Calculated properties

| compound | space group | experimental value | functional | result |
|---|---|---|---|---|
| ordered In0.5Ga0.5Se | No. 160 | - | PBE+D3(BJ) | elastic stiffness c13 11.90 GPa; elastic stiffness c33 35.25 GPa; elastic stiffness c44 11.12 GPa |
| InAlS3 | R32 | - | GGA-PBE | elastic stiffness c13 49.28 GPa; elastic stiffness c33 135.3 GPa; elastic stiffness c44 28.32 GPa; Voigt-Reuss-Hill Poisson ratio ν_VRH 0.321; longitudinal sound velocity vl (polycrystalline) 5.704 km s⁻¹; polycrystalline transverse sound velocity 2.926 km s⁻¹ |
| BaAlGa | No. 187 | - | GGA-PBEsol | elastic stiffness c13 17.11 GPa; elastic stiffness c33 64.48 GPa; elastic stiffness c44 24.81 GPa; Voigt-Reuss-Hill Poisson ratio ν_VRH 0.235; longitudinal sound velocity vl (polycrystalline) 4.058 km s⁻¹; polycrystalline transverse sound velocity 2.388 km s⁻¹ |
| HgPbTe2 | No. 123 | - | vdW-DF2 | elastic stiffness c13 14.08 GPa; elastic stiffness c33 61.93 GPa; elastic stiffness c44 7.93 GPa; Voigt-Reuss-Hill Poisson ratio ν_VRH 0.308; longitudinal sound velocity vl (polycrystalline) 2.513 km s⁻¹; polycrystalline transverse sound velocity 1.323 km s⁻¹ |
| Li2TaSbO6 | No. 148 | - | GGA-PBE | elastic stiffness c13 102.4 GPa; elastic stiffness c33 264.3 GPa; elastic stiffness c44 118.8 GPa; Voigt-Reuss-Hill Poisson ratio ν_VRH 0.220; longitudinal sound velocity vl (polycrystalline) 6.687 km s⁻¹; polycrystalline transverse sound velocity 4.008 km s⁻¹ |
| Y2InN3 | I4/mmm | - | GGA-PBEsol | elastic stiffness c13 102.7 GPa; elastic stiffness c33 312.5 GPa; elastic stiffness c44 109.6 GPa |
| LiBSiS4 | No. 82 | - | GGA-PBEsol | elastic stiffness c13 42.24 GPa; elastic stiffness c33 66.57 GPa; elastic stiffness c44 37.53 GPa; Voigt-Reuss-Hill Poisson ratio ν_VRH 0.280; longitudinal sound velocity vl (polycrystalline) 5.962 km s⁻¹; polycrystalline transverse sound velocity 3.298 km s⁻¹ |
| δ′-NbN | No. 194 | NbN (hexagonal epsilon-NbN, P63/mmc): Poisson's ratio = 0.272 (ceramic, 300 K, ultrasonic interferometry), longitudinal speed of sound = 8.77 km/s (ceramic, 300 K, ultrasonic interferometry), transverse speed of sound = 4.91 km/s (ceramic, 300 K, ultrasonic interferometry) | LDA | elastic stiffness c13 193.4 GPa; elastic stiffness c33 688.9 GPa; elastic stiffness c44 224.1 GPa; Voigt-Reuss-Hill Poisson ratio ν_VRH 0.245; longitudinal sound velocity vl (polycrystalline) 8.703 km s⁻¹; polycrystalline transverse sound velocity 5.055 km s⁻¹ |